ordered In0.5Ga0.5N [P-4m2] | HSEsol | theoretical smallest direct gap: 1.24 eV | theoretical Eg (with SOC): 1.23 eV | ρ: 6.79 g/cc | energy relative to the most stable decomposition products: 58 meV per atom [observed: In0.5Ga0.5N (alloy, wurtzite, P63mc): band gap = 1.75 eV (film, 295 K, optical absorption)]
NaCuZnTe2 [P3m1] | HSE | theoretical smallest direct gap: 1.10 eV | theoretical Eg (with SOC): 0.92 eV | ρ: 5.17 g/cc | energy relative to the most stable decomposition products: 34 meV per atom
MgInAl2AsSe4 [P1] | HSE | theoretical smallest direct gap: 2.79 eV | theoretical Eg (with SOC): 2.70 eV
Be6HgH12 [R-3] | HSE | theoretical smallest direct gap: 4.62 eV
ScNb3O6 [P6322] | HSE | theoretical smallest direct gap: 1.91 eV
BiCuI4 [P4122] | HSE | theoretical smallest direct gap: 2.36 eV | theoretical Eg (with SOC): 1.60 eV
Cs2Te [Pnma] | HSEsol | theoretical smallest direct gap: 2.56 eV | theoretical Eg (with SOC): 2.40 eV | ρ: 4.30 g/cc | energy relative to the most stable decomposition products: 8 meV per atom [observed: band gap = 3.3 eV, density = 4.3 g/cm³ (pycnometric)]
NaLa3GeSe3 [I4132] | HSE | theoretical smallest direct gap: 0.51 eV | theoretical Eg (with SOC): 0.38 eV
Hg2(SO4)F2 [C2/c] | HSE06+D3 | theoretical smallest direct gap: 2.84 eV | theoretical Eg (with SOC): 2.65 eV | ρ: 8.08 g/cc | energy relative to the most stable decomposition products: -1 meV per atom
ordered Sn0.1Ge0.7Si0.2 [P21] | HSE | theoretical smallest direct gap: 0.62 eV | theoretical Eg (with SOC): 0.52 eV
beta-TeO2 | HSE | theoretical smallest direct gap: 3.61 eV | theoretical Eg (with SOC): 3.53 eV | ρ: 5.32 g/cc | energy relative to the most stable decomposition products: 5 meV per atom [observed: optical gap = 3.7 eV (optical absorption), density = 5.9 g/cm³ (tellurite)]
LiGaSe2 [P2/m] | HSE | theoretical smallest direct gap: 2.26 eV [observed: LiGaSe2 (Pna21): band gap = 3.34 eV (single crystal, 298 K)]